Sr3Ag2Zn2P4 [P-3m1] / DFT (r2SCAN) / volume: 22 Å³ per atom
BaCu4As2 [R-3m], +1.6% equibiaxial strain in (0001) / PET-OMat-S (machine-learned potential) / volume: 19 Å³ per atom [experiment: unstrained BaCu4As2 (R-3m): volume 18.09 Å³/atom (diffraction)]
Ag2ZnSiS2Te2 [C2] / DFT (r2SCAN) / volume: 25 Å³ per atom
Sn2Ge2SSe3 [I4/mmm], at 4 GPa / PET-OMat-S (machine-learned potential) / volume: 23 Å³ per atom
Pb2CuInO3S [P4/nmm] / DFT (r2SCAN) / volume: 16 Å³ per atom
AlGa3P2As2 [R3m] / DFT (r2SCAN) / volume: 21 Å³ per atom
Cd2Mg2SeTe3 [P3m1] / MACE-MPA-0 (machine-learned potential) / volume: 34 Å³ per atom
Cd7PbS7Se [R3m] / SevenNet-l3i5 (machine-learned potential) / volume: 28 Å³ per atom
Au2BiSe [R-3m] / DFT (PBEsol) / volume: 22 Å³ per atom
WAu5 [P-62m] / PET-OMat-S (machine-learned potential) / volume: 17 Å³ per atom
Zn2GeSiP4 [I-4] / DFT (r2SCAN) / volume: 19 Å³ per atom
Na2FeC5N6H4O3 [Pnnm], -3% equibiaxial strain in (001) / DFT (PBEsol) / volume: 13 Å³ per atom [experiment: unstrained Na2FeC5N6H4O3 (Pnnm): volume 13.72 Å³/atom (293 K, diffraction)]